Computed values

CoIBr (Cc) / r2SCAN / highest magnetic moment on any atom: 2.42 μ_B / μ_0M_s: 0.00 T / energy advantage of parallel spin alignment over the best alternative arrangement: -43 meV per magnetic atom
tetragonal V5Co4Ge4 (I-42m) / r2SCAN / highest magnetic moment on any atom: 0.91 μ_B / μ_0M_s: 0.07 T / magnitude of the spin polarisation of the Fermi-level density of states: 94 % / energy advantage of parallel spin alignment over the best alternative arrangement: 4 meV per magnetic atom
layered LiFeO2 (R-3m) / HSE06 / highest magnetic moment on any atom: 4.04 μ_B / μ_0M_s: 1.60 T / energy advantage of parallel spin alignment over the best alternative arrangement: 23 meV per magnetic atom; vs experiment: LiFeO2 (tetragonal, I41/amd): ordered moment = 4.5 μB (for Fe, 77 K)
L21 Au2MnIn / r2SCAN (remark: the magnetic order is undecided) / highest magnetic moment on any atom: 4.26 μ_B / μ_0M_s: 0.70 T / magnitude of the spin polarisation of the Fermi-level density of states: 31 % / energy advantage of parallel spin alignment over the best alternative arrangement: 3 meV per magnetic atom
LiCrVO4 (P2/m) / r²SCAN+U / highest magnetic moment on any atom: 2.37 μ_B / μ_0M_s: 0.00 T / energy advantage of parallel spin alignment over the best alternative arrangement: -8.5 meV per magnetic atom
rhombohedral EuBO3 (R-3c) / r2SCAN / highest magnetic moment on any atom: 5.98 μ_B / μ_0M_s: 1.11 T / energy advantage of parallel spin alignment over the best alternative arrangement: 2 meV per magnetic atom
orthorhombic CoNi2In3 (Cmmm) / r2SCAN / highest magnetic moment on any atom: 1.76 μ_B / μ_0M_s: 0.25 T / magnitude of the spin polarisation of the Fermi-level density of states: 46 % / energy advantage of parallel spin alignment over the best alternative arrangement: 5 meV per magnetic atom
cubic Fe13Ge3 (Pm-3m) / r2SCAN / highest magnetic moment on any atom: 2.89 μ_B / μ_0M_s: 2.02 T / magnitude of the spin polarisation of the Fermi-level density of states: 48 % / energy advantage of parallel spin alignment over the best alternative arrangement: 101 meV per magnetic atom
tetragonal Eu2H2ICl (P4mm) / r2SCAN / highest magnetic moment on any atom: 6.75 μ_B / μ_0M_s: 1.23 T / energy advantage of parallel spin alignment over the best alternative arrangement: 2 meV per magnetic atom
tetragonal LiCo2O4 (I41/amd) / r²SCAN+U / highest magnetic moment on any atom: 1.02 μ_B / μ_0M_s: 0.00 T / energy advantage of parallel spin alignment over the best alternative arrangement: -4 meV per magnetic atom
orthorhombic FePd (Cmmm) / r2SCAN / highest magnetic moment on any atom: 3.57 μ_B / μ_0M_s: 1.46 T / magnitude of the spin polarisation of the Fermi-level density of states: 66 % / energy advantage of parallel spin alignment over the best alternative arrangement: 28 meV per magnetic atom; vs experiment: FePd (P4/mmm): saturation magnetisation = 1.382 T; FePd (P4/mmm): ordered moment = 2.9 μB (for Fe, neutron diffraction)
triclinic Na8Sr3MgNi4F24 (P1) / r2SCAN (remark: the magnetic order is undecided) / highest magnetic moment on any atom: 1.71 μ_B / μ_0M_s: 0.19 T / energy advantage of parallel spin alignment over the best alternative arrangement: 0.0 meV per magnetic atom
LiCrTaO4 (Imma) / r2SCAN / highest magnetic moment on any atom: 2.99 μ_B / μ_0M_s: 0.00 T / energy advantage of parallel spin alignment over the best alternative arrangement: -83 meV per magnetic atom
Rb3MnBr5 (Cmcm) / r²SCAN+rVV10 / highest magnetic moment on any atom: 4.36 μ_B / μ_0M_s: 0.00 T / energy advantage of parallel spin alignment over the best alternative arrangement: -55 meV per magnetic atom
triclinic Os2OCl8 (P-1) / HSE06+D3 / highest magnetic moment on any atom: 1.02 μ_B / μ_0M_s: 0.00 T / energy advantage of parallel spin alignment over the best alternative arrangement: -270 meV per magnetic atom
rhombohedral Li3Ni2Al3O8 (R-3m) / r2SCAN / highest magnetic moment on any atom: 1.55 μ_B / μ_0M_s: 0.00 T
K3Fe2Br2Cl7 (C2) / r²SCAN+U+rVV10 / highest magnetic moment on any atom: 3.94 μ_B / μ_0M_s: 0.00 T / energy advantage of parallel spin alignment over the best alternative arrangement: -66 meV per magnetic atom
BaEu2(BO3)2 (C2) / r2SCAN / highest magnetic moment on any atom: 6.69 μ_B / μ_0M_s: 0.95 T / energy advantage of parallel spin alignment over the best alternative arrangement: 2 meV per magnetic atom
hexagonal MnScO3 / r²SCAN+U / highest magnetic moment on any atom: 3.24 μ_B / μ_0M_s: 0.28 T / energy advantage of parallel spin alignment over the best alternative arrangement: -61 meV per magnetic atom; vs experiment: ordered moment = 4 μB (hexagonal, for Mn, 4.2 K, approximate)
triclinic Na2NiFeO4 (P-1) / r2SCAN (remark: the magnetic order is undecided) / highest magnetic moment on any atom: 3.87 μ_B / μ_0M_s: 0.14 T / energy advantage of parallel spin alignment over the best alternative arrangement: -57 meV per magnetic atom
orthorhombic ThFe12 (Cmmm) / r2SCAN / highest magnetic moment on any atom: 2.82 μ_B / μ_0M_s: 1.95 T / magnitude of the spin polarisation of the Fermi-level density of states: 56 % / energy advantage of parallel spin alignment over the best alternative arrangement: 16 meV per magnetic atom
monoclinic KCoO2 (C2/c) / r²SCAN+U / highest magnetic moment on any atom: 2.68 μ_B / μ_0M_s: 0.00 T / energy advantage of parallel spin alignment over the best alternative arrangement: -74.8 meV per magnetic atom
monoclinic CsMn3O6 (Cm) / r²SCAN+U / highest magnetic moment on any atom: 3.36 μ_B / μ_0M_s: 0.00 T / energy advantage of parallel spin alignment over the best alternative arrangement: -8 meV per magnetic atom
Ca3Mn2Ge3O12 (I41/a) / r²SCAN+U / highest magnetic moment on any atom: 3.38 μ_B / μ_0M_s: 0.00 T / energy advantage of parallel spin alignment over the best alternative arrangement: -2 meV per magnetic atom
Fe(OH)F (Pnma) / r²SCAN+U / highest magnetic moment on any atom: 3.48 μ_B / μ_0M_s: 0.00 T / energy advantage of parallel spin alignment over the best alternative arrangement: -8 meV per magnetic atom
tetragonal EuCo2Ni2B4 (P-4) / PBE / highest magnetic moment on any atom: 6.52 μ_B / μ_0M_s: 0.01 T / magnitude of the spin polarisation of the Fermi-level density of states: 4 % / energy advantage of parallel spin alignment over the best alternative arrangement: -1 meV per magnetic atom
rutile-type CoF2 / r²SCAN+rVV10 / highest magnetic moment on any atom: 2.58 μ_B / μ_0M_s: 0.00 T / energy advantage of parallel spin alignment over the best alternative arrangement: -16 meV per magnetic atom; vs experiment: ordered moment = 2.57 μB (rutile, powder, for Co, neutron diffraction)
Ba10LaVO13 (P4mm) / r²SCAN+U / highest magnetic moment on any atom: 1.44 μ_B / μ_0M_s: 0.00 T / energy advantage of parallel spin alignment over the best alternative arrangement: -37 meV per magnetic atom
triclinic NaCo2O4 (P-1) / r²SCAN+U / highest magnetic moment on any atom: 1.04 μ_B / μ_0M_s: 0.00 T / energy advantage of parallel spin alignment over the best alternative arrangement: -15 meV per magnetic atom; vs experiment: Na0.5CoO2 (alloy, Pmmn): ordered moment = 0.34 μB (for Co, Co1 site (larger moment), low temperature, neutron diffraction)
triclinic Ag2VF6 (P-1) / r²SCAN+U / highest magnetic moment on any atom: 0.79 μ_B / μ_0M_s: 0.09 T / energy advantage of parallel spin alignment over the best alternative arrangement: 1 meV per magnetic atom
trigonal NiCo3O3F2 (P3m1) / r²SCAN+rVV10 / highest magnetic moment on any atom: 2.54 μ_B / μ_0M_s: 0.13 T / energy advantage of parallel spin alignment over the best alternative arrangement: -93 meV per magnetic atom
monoclinic TlTiCl3 (C2/c) / r²SCAN+U+rVV10 / highest magnetic moment on any atom: 1.48 μ_B / μ_0M_s: 0.00 T / energy advantage of parallel spin alignment over the best alternative arrangement: -153 meV per magnetic atom